Calculations on Na2BaAgCd2P3 (space group C2221) with r²SCAN yield an energy of formation of -0.5 eV/atom. With Boltzmann equation in PBEsol, we obtain for chalcopyrite silver aluminium telluride (temperature: 300) a mean lattice thermal conductivity at 300 K by the Boltzmann equation in PBEsol of 2.13 W/(m K), a lattice thermal conductivity in its worst direction at 300 K by the Boltzmann equation in PBEsol of 2.01 W/(m K), a ratio of the best direction's lattice thermal conductivity to the worst's at 300 K by the Boltzmann equation in PBEsol of 1.08, a mean width of the phonons, as a share of their frequency, at 300 K by the Boltzmann equation in PBEsol of 2.32 % and a share of the lattice thermal conductivity that is tunnelling between modes at 300 K by the Boltzmann equation in PBEsol of 3.82 %. Calculations on Ti4Al2CO (space group P-3m1) with phonons alone in r2SCAN, at 300 K yield a mean free path of electrons at 300 K in r2SCAN, with any correction for spin-orbit coupling of 7.9 nm and a phonon-limited resistivity at 300 K of 37.02 μΩ cm. Calculations on Ti6TaV3O22 (space group P1) with r2SCAN+U yield a volume of 11 Å³/atom. With Boltzmann equation in PET-MAD, on a structure that the potential relaxed and DFT didn't, we obtain for Zn2Mo3O8 (space group P63mc) (temperature: 300) a mean lattice thermal conductivity at 300 K by the Boltzmann equation in a learned potential of 9.33 W/(m K), a lattice thermal conductivity in its best direction at 300 K by the Boltzmann equation in a learned potential of 10.87 W/(m K), a lattice thermal conductivity in its worst direction at 300 K by the Boltzmann equation in a learned potential of 6.24 W/(m K), a ratio of the best direction's lattice thermal conductivity to the worst's at 300 K by the Boltzmann equation in a learned potential of 1.74, a mean lattice thermal conductivity with one isotope of each element at 300 K by the Boltzmann equation in a learned potential of 9.55 W/(m K) and a mean width of the phonons, as a share of their frequency, at 300 K by the Boltzmann equation in a learned potential of 1.43 %. Calculations on MnAg2 (space group Immm) with r²SCAN yield a shear modulus of 27 GPa and a Young's modulus of 74 GPa. Calculations on Be3AlAsTe3 (space group Pmn21) with HSEsol (remark: without LO-TO splitting) yield a top optical phonon of 552 cm-1. Calculations on Na4B5C5 (space group C2/m) with r²SCAN yield a volume of 10 Å³/atom. Calculations on CdZnGe2P4 (space group I-4) with r²SCAN yield an energy of formation of -0.2 eV/atom. Calculations on Pb3Sn2 (space group Cmcm) with GGA-PBEsol yield a shear modulus of 9 GPa and a Young's modulus of 25 GPa. Calculations on Th6Mn23-type Zr6Fe23 (space group Fm-3m) with r2SCAN, Reuss's bound at 300 K yield a Reuss bulk modulus at 300 K by r2SCAN of 136.6 GPa. With r2SCAN+rVV10, we obtain for the ordered MgTe0.5S0.5(100) surface (space group Pna21) a surface energy of 0.6 J/m2. Calculations on Fe2Ge3 (space group P-4c2) with r²SCAN yield an energy of formation of 0.1 eV/atom. Calculations on bismuth trisulfide (space group P21/m) with HSE06 with spin-orbit coupling where it matters yield a mean electron mass of 0.37 m_e. When Bi2S3 (Pnma) is measured, the electron mass is 0.76 m_e (polycrystal, 3.4e+19 carriers per cm³, 295 K). With r²SCAN, we obtain for the Mg5Cd2Ga(111) surface (space group I4/mcm) (remark: perhaps lowered by a distortion) a surface energy of 0.7 J/m2. Calculations on LuTiO3 (space group Pnma) with r2SCAN+U (remark: without scattering by spins) yield a lattice thermal conductivity along a at 300 K by the Boltzmann equation in r2SCAN+U of 5.06 W/(m K), a lattice thermal conductivity along b at 300 K by the Boltzmann equation in r2SCAN+U of 4.09 W/(m K), a lattice thermal conductivity along c at 300 K by the Boltzmann equation in r2SCAN+U of 4.32 W/(m K), a lattice thermal conductivity in its best direction at 300 K by the Boltzmann equation in r2SCAN+U of 5.06 W/(m K) and a mean lattice thermal conductivity with one isotope of each element at 300 K by the Boltzmann equation in r2SCAN+U of 4.51 W/(m K). Calculations on BaTiWCo2SiAs2 (space group P3m1) (temperature: 300) with Boltzmann equation in PET-MAD, on a structure that the potential relaxed and DFT didn't yield a share of the lattice thermal conductivity that is tunnelling between modes at 300 K by the Boltzmann equation in a learned potential of 0.93 %, a share of the heat-carrying phonons' scattering that is by four-phonon collisions at 300 K by the Boltzmann equation in a learned potential of 3.2 %, a free path beyond which half of the heat is carried at 300 K by the Boltzmann equation in a learned potential of 31.6 nm, a lattice thermal conductivity along a at 300 K by the Boltzmann equation in a learned potential of 8.41 W/(m K), a lattice thermal conductivity along b at 300 K by the Boltzmann equation in a learned potential of 8.41 W/(m K) and a lattice thermal conductivity along c at 300 K by the Boltzmann equation in a learned potential of 3.42 W/(m K). Calculations on Hf2Ir (space group Fd-3m) with r²SCAN yield a net moment of 0.0 μB/atom. With r²SCAN, we obtain for Ta2MoCo20B6 (space group Fm-3m) a shear modulus of 120 GPa and a Young's modulus of 309 GPa. With r2SCAN with the coupling to phonons, we obtain for In2AsSe (space group P4/mmm) a Sommerfeld coefficient γ in r2SCAN, with any correction for spin-orbit coupling of 2.80 mJ/(mol K²). Calculations on Rb2MgGeO4 (space group Pca21) with HSE yield a net moment of 0.0 μB/atom. With Meep, on r2SCAN with the gap of HSE06, we obtain for PtPS (space group Pbcn) a wire-grid extinction ratio at 248 nm of 42.8 dB and a wire-grid transmittance at 248 nm of 40 %. Calculations on TlCuZrS3 (space group Cmcm) (temperature: 900, bands: hse06, carriers: electrons, doping: 19) with r2SCAN's bands fitted to HSE06's (with spin-orbit coupling) yield a band gap of the bands used, in HSE06 with spin-orbit coupling of 1.54 eV. With r²SCAN, we obtain for the CrRuB4(013) surface (space group Pmma) (non-spin-polarized) a work function of 4.7 eV.